Calculated properties

Calculations on CoNiSi4 (P4/mmm, No. 123) (uniaxial strain ∥ [001]: +2%) with PET-OMat-S (machine-learned potential) yield a strain-induced change in total energy of 1.399 meV per atom and a uniaxial stress (+ tensile, − compressive) of 1.718 GPa. Calculations on Fe3Co2Pt (P4/mmm, No. 123) with PBE yield a density of states within about 0.2 eV of the Fermi energy of 0.730 states/eV per atom, an electron spin polarization in an energy window around EF of -57.07 % and a max. atomic spin moment ms of 2.864 μB. Calculations on Ga2AlN3 (P3m1, No. 156) (+1.5% (0001) biaxial strain) with PBEsol yield a calculated lowest direct bandgap of 2.269 eV. In experiments on Ga2AlN3 (alloy, P63mc), the band gap is 4.09 eV (film, photoluminescence peak). Calculations on CoNiSi (P6_3/mmc, No. 194) with PBEsol yield a cell volume per atom of 10.4 A^3/atom. Calculations on thortveitite-type dimanganese diphosphate (-0.5% (100) biaxial strain) with r2SCAN yield a max. atomic spin moment ms of 4.567 μB. Calculations on SnGeO4 (Cmmm) with PBE yield a heat of formation of -1.58 eV per atom. With PBE, we obtain for CuPt-ordered Ga2PAs (R3m) a lowest optical-branch frequency at the BZ center (negative for an imaginary mode) of 69.13 cm^-1. Calculations on Ta4C3N (Fmm2, No. 42) (sheared by +3.38% between the [100] and [010] axes) with r²SCAN+rVV10 yield a total density of states (TDOS) at EF of 0.579 states/eV per atom. Calculations on K2Ag2SeTe (P4mm, No. 99) (+2% (001) biaxial strain) with PBEsol yield a cell volume per atom of 27.6 A^3/atom. With GW (G0W0 from PBE), we obtain for ScCu2AlO4 (P-3m1, No. 164) a calculated VBM–CBM gap of 3.14 eV. With vdW-DF, we obtain for NaKMnF4 (I4mm, No. 107) a net magnetization of 0.71 Bohr magnetons per atom. Calculations on Sb2TiAlO6 (Pmm2, No. 25) (at a pressure of 2.5 GPa) with PBEsol yield a cell parameter a of 3.668 Å, a length of lattice vector b of 7.335 Å, a c of 4.392 Å, a density of 5.824 g cm⁻³, an average nearest-neighbor distance of 1.905 Å and a minimum distance from Al to its nearest neighbors of 1.765 Å.